Simulation summary

When matlockite-type BaFI is calculated with HSE06@PBE, the theoretical electronic band gap is 4.82 eV. When LiF (pressurized to 6 GPa) is calculated with DFT (PBEsol), the volume is 7.4 Å^3/atom. Measurements on LiF (Fm-3m) at ambient pressure find a volume of 8.17 Å³/atom (diffraction). When chalcopyrite-type LiPN2 is calculated with PBE0@PBE, the theoretical electronic band gap is 5.81 eV. We ran DFT (PBEsol) on L12 YIn3 and found that its density of states N(E) averaged over approximately E_F ± 0.2 eV is 0.477 states/eV per atom, its isotropic shear modulus μ (Hill approximation) is 30.43 GPa, its modulus of elasticity (Hill average) is 78.59 GPa, its C11 is 100.5 GPa, its C12 is 43.97 GPa and its C44 is 31.97 GPa. We ran DFT-LDA on hexagonal Ti in P6/mmm and found that its volume is 15.8 Å^3/atom. In experiments on Ti (P63/mmc), the volume is 17.66 Å³/atom (diffraction). We ran DFT (PBEsol) on orthorhombic TaTiGe2Si2 in F222 (in the HfTiGe2Si2 lattice) and found that its resistivity ρ at 300 K is 20.1 micro-ohm cm. When trigonal ordered Si0.5Ge0.5 in P-3m1 is calculated with DFT (PBEsol) (remark: doubtful: the gap is so narrow that the bands may be crossed or inverted), the theoretical minimum direct band gap is 0.056 eV. When Nb2WCN2 in P3m1 is calculated with DFT (PBEsol) (remark: doubtful), the resistivity ρ at 300 K is 37.5 micro-ohm cm.